Calculated properties

[DFT-PBEsol] Pb2TiSnO6 (lead titanium tin oxide) in #123 (remark: without LO-TO splitting): maximum zone-center phonon frequency (no LO-TO splitting) = 745 cm⁻¹
[DFT-PBE] NbGa3 in I4/mmm (remark: without LO-TO splitting): maximum zone-center phonon frequency (no LO-TO splitting) = 237 cm⁻¹
[DFT-PBE] intermetallic Li2PdAg in #225 (remark: without LO-TO splitting): maximum zone-center phonon frequency (no LO-TO splitting) = 396 cm⁻¹
[DFT (LDA)] GaAlP2 (gallium aluminum phosphide) in #115 (remark: without LO-TO splitting): maximum zone-center phonon frequency (no LO-TO splitting) = 441 cm⁻¹
[GFN1-xTB (tight binding)] rock-salt TiN in Fm-3m, +3% shear strain between [001] and [110] (remark: without LO-TO splitting): maximum zone-center phonon frequency (no LO-TO splitting) = 287 cm⁻¹
[PET-OMAD-S (machine-learned potential)] IrSi2 (iridium silicide) in #225, +2.4% uniaxial strain along [001], other dimensions held (remark: without LO-TO splitting): maximum zone-center phonon frequency (no LO-TO splitting) = 293 cm⁻¹
[DFT-PBEsol] B2 CoFe in Pm-3m, at 6 GPa (remark: without LO-TO splitting): maximum zone-center phonon frequency (no LO-TO splitting) = 269 cm⁻¹
[DFT-r2SCAN] zinc-blende GaSb in F-43m (remark: without LO-TO splitting): maximum zone-center phonon frequency (no LO-TO splitting) = 223 cm⁻¹ [expt.: highest zone-centre phonon = 225.6 cm⁻¹ (zinc blende, Raman scattering)]